Crystal, Symmetry, Theory, Formation enthalpy [eV atom⁻¹], measured
triclinic FeCu2Ba2F12, "P-1, No. 2", r2SCAN+U, -2.9, -
orthorhombic Sn2Sr5As6, "Pbam, No. 55", r2SCAN+rVV10, -1.1, -
zinc-blende gallium(III) nitride, "F-43m, No. 216", r2SCAN, -0.6, "GaN (P63mc): formation enthalpy = -160 kJ/mol (298 K, thermochemical tables)"
andradite (Fe2Ca3Si3O12), -, r2SCAN+U, -3.0, "formation enthalpy = -5775 kJ/mol, or -2.9929 eV/atom (andradite, 298 K)"
hexagonal zirconium(IV) selenide (ZrSe2), "P6_3mc, No. 186", r2SCAN+rVV10, -1.6, -
tetragonal AgGdSe2, "I4_1md, No. 109", r2SCAN+rVV10, -1.4, -
rhombohedral RuRhF6, "R-3, No. 148", r2SCAN, -1.8, -
hexagonal BaBr2, P-62m, r2SCAN+rVV10, -2.6, BaBr2 (Pnma): formation enthalpy = -180.4 kcal/mol (298 K)
trigonal RhAgTeO6, "P-31c, No. 163", r2SCAN, -0.8, -
monoclinic Sn2K2S5, "C2/c, No. 15", r2SCAN+rVV10, -0.9, -
ZnGaPS, R3m, r2SCAN, -0.7, -
orthorhombic Lu2Ba2O5, "Ima2, No. 46", r2SCAN, -3.4, -